Computed values

Ni2 Si1 Zn3(311) [Fd-3m], no spin by r2SCAN => surface energy γ 1.60 J/m^2
ScMg3 [I-43m], (100) surface by r2SCAN => surface energy γ 0.87 J/m^2
orthorhombic inverse perovskite Sr₃SiO by an optimally tuned hybrid (PBE-based, with a spin-orbit correction) => calculated band gap indirectness (E_dir − Eg) from the optimally tuned hybrid 0.00 eV
Al2 Li2 Pt1 [P-3m1] by r2SCAN => shear modulus of elasticity 27 GPa, Young's modulus E 67 GPa
RbHf3TiN5 [R3m] by r2SCAN => bulk modulus K 177 GPa
Cu3 S2 Se2 Ta1(111) [Cmm2] by r2SCAN => surface energy γ 0.63 J/m^2
Al3 Co1 Zr2 [P6₃/mmc] by r2SCAN => calculated band gap 0.00 eV
TaNiB [Pnma], (001) surface, no spin by r2SCAN => work function φ 4.53 eV
O7 Ti2 W1 [C2/m] by r²SCAN+U => average volume per atom 12.7 Å^3/atom
O12 P4 W1 [I-4] by r2SCAN => net magnetization 0.00 Bohr magnetons per atom
Al3 Co1 Ti2 [P-4m2] by r2SCAN => shear modulus of elasticity 86 GPa, Young's modulus E 210 GPa
Ag2 H8 Zr5(001) [I4/mmm] by PBEsol => surface energy γ 1.67 J/m^2
Hf7 N8 Sr1 [Fm-3m] by r2SCAN => surface energy γ of the lowest-energy face in its most stable termination 0.79 J/m^2
As2 Mg1 O5 [P2₁/c] by r2SCAN => net magnetization 0.00 Bohr magnetons per atom
Sb2 Te3 [Pnma] by r²SCAN+D4 => average volume per atom 34.1 Å^3/atom [lab value: Sb2 Te3 (R-3m): volume 31.24 Å³/atom (diffraction)]
Al1 Mn1 [I4₁/amd] by r2SCAN => average volume per atom 13.9 Å^3/atom
As3 Sc4 Se1(010) [Cmmm] by RPBE => E_ads(N) from RPBE 0.79 eV
N8 Y1 Zr5 [Pmn2₁] by r2SCAN => mass density 6.05 g/cm³, ΔE vs. competing phases 137 meV per atom, E_coh 6.74 eV per atom, density of states at the Fermi energy 0.37 per eV per atom
CaVSi2O6 [C2/c], element: V by PBEsol+U+V (U and V by linear response) => largest magnetic moment on any atom calculated with PBEsol+U+V 2.25 μB
Pt2 Rh1 Sn4 [R-3m] by r2SCAN => average volume per atom 20.9 Å^3/atom
Ag1 Ba4 Mo5 O20 [P-1] by r²SCANh (remark: the magnetic order is undecided) => maximum atomic magnetic moment μ_max 0.50 μB, saturation magnetisation μ_0M_s 0.00 T, energy of the lowest non-ferromagnetic order relative to the ferromagnetic state 0.0 meV per magnetic atom
Cd10 Gd1 Li1 O8 S4 [P1] by r2SCAN (remark: the magnetic order is undecided) => maximum atomic magnetic moment μ_max 6.82 μB, saturation magnetisation μ_0M_s 0.19 T, energy of the lowest non-ferromagnetic order relative to the ferromagnetic state 0.0 meV per magnetic atom
K1 O2 Sc1(10-11) [R-3m] by r2SCAN => ionization potential (IP) 3.02 eV
BiAl(BO3)2 [C2] by r²SCAN+rVV10 => shear modulus of elasticity 26 GPa, Young's modulus E 62 GPa